Computed values

Compound; Symmetry; System; Functional; Remark; Result; lab value
AlGaSTe; P3m1; biaxially strained by -1.6% in the (0001) plane; LDA; -; volume 25 Å³ per atom; -
CoFe2Ge; P4/mmm; -; HSE06; -; volume 13 Å³ per atom; -
Hg3S3TeZn; Pmn21; -; r2SCAN+SOC; -; energy of formation -0.4 eV per atom; -
MgFePt2; P4/mmm; -; PBEsol; -; volume 14 Å³ per atom; -
Ni3SiZn3; R-3m; with the lattice vectors of Ni3Zn3Ga; PBEsol; doubtful; density of states within about 0.2 eV of the Fermi level 0.500 states/eV per atom; -
PS4Sc; P-1; -; vdW-DF3-opt1; -; volume 21 Å³ per atom; -
Zr3MoSi2; Cmmm; -; r2SCAN; -; lowest optical phonon at the zone centre (negative if imaginary) 124.5 cm⁻¹; -
GaNaSSe2; Cm; -; PBEsol; doubtful: it relaxed to a cell whose proportions differ from the given one's by over 8%; energy of formation -0.5 eV per atom; -
KPb2RbSb2; P4mm; -; PBEsol; -; density of states within about 0.2 eV of the Fermi level 0.411 states/eV per atom; -
AlLa; P63/mmc; with the lattice vectors of SrAl; BEEF-vdW; -; density of states within about 0.2 eV of the Fermi level 1.655 states/eV per atom; -
AuGaLaZn2; F222; -; SevenNet-0 (machine-learned potential); -; volume 20 Å³ per atom; -
Ga5P4Sb; R3m; pressure: 1.5 GPa; evGW0@r2SCAN; doubtful; calculated smallest direct gap 0.998 eV; -
CsHIORb; Cm; -; r2SCAN; without LO-TO splitting; top optical phonon 3793 cm⁻¹; -
O8V2Zn3; P-1; -; CHGNet 0.3.0 (machine-learned potential); without LO-TO splitting; top optical phonon 835 cm⁻¹; -
BaCaPb2Zn2; P-3m1; -; PBEsol; -; energy of formation -0.4 eV per atom; -
Li2RaGeSe4; I-42m; +1.6% biaxial strain in the (001) plane; PBEsol; -; "energy relative to the unstrained cell 2.731 meV/atom; mean in-plane stress, positive in tension 1.043 GPa"; -
TiPt2SSe5; P3m1; -; r2SCAN+D3(BJ); -; energy of formation -0.7 eV per atom; -
F6GeNi; R-3; -; r2SCAN; -; volume 11 Å³ per atom; -
Ca2GaLaN; P4/mmm; -; HSE06; -; energy of formation -0.7 eV per atom; -
InY2Zn; Amm2; -; HSE12; -; calculated band gap 0.0 eV; -
C2F6O3; P-1; at 3 GPa; r2SCAN+D3(BJ); -; "lattice constant a 4.488 Å; lattice constant b 7.010 Å; lattice constant c 7.366 Å; density 2.729 g/cm³; mean distance to the nearest neighbour 1.343 Å; shortest distance from O to its first shell of neighbours 1.385 Å"; -
Ba2IrO6Pd; Fm-3m; -; HSE06; not the ground state; largest spin moment on one atom 1.497 μB; -
NbP2; C2/m; +1% biaxial strain in the (001) plane; HSEsol; -; calculated band gap 0.0 eV; -
CdCu2PbS2Se2; Fmm2; -; PET-OMat-S (machine-learned potential); -; lowest optical phonon at the zone centre (negative if imaginary) 52.68 cm⁻¹; -
AlMoNiTi; F-43m; -; HSE06; -; bulk modulus 172 GPa; -
La3O12Si2Y2; C2/m; -; optB88-vdW; doubtful: it includes the strain energy of another functional's geometry; energy of formation -3.4 eV per atom; -
CuNiV; P-6m2; with the lattice vectors of VPtNi; LDA; -; calculated band gap 0.0 eV; -
monoclinic MoO4Zn; -; biaxially strained by -3% in the (100) plane; DD-RSH-CAM; -; calculated smallest direct gap 4.830 eV; MoO4Zn (P2/c): optical gap 3.17 eV (at an unstated temperature, by optical absorption, on a powder of microcrystals)
S4Sc2Zr; Cmmm; -; PBEsol; -; resistivity at 300 K 37 μΩ cm; -
Ti3Nb3W2Al4; I4/mmm; -; vdW-DF-C09; -; calculated band gap 0.0 eV; -
zinc-blende BeSe; F-43m; at 10 GPa; PBEsol; -; "mean electronic relative permittivity 6.285; long-wavelength refractive index (mean over directions) 2.507; birefringence (extraordinary less ordinary index) 0.000"; BeSe (F-43m) at ambient pressure: electronic permittivity 6.1
As2HfMg; C2/m; -; PBEsol; -; volume 20 Å³ per atom; -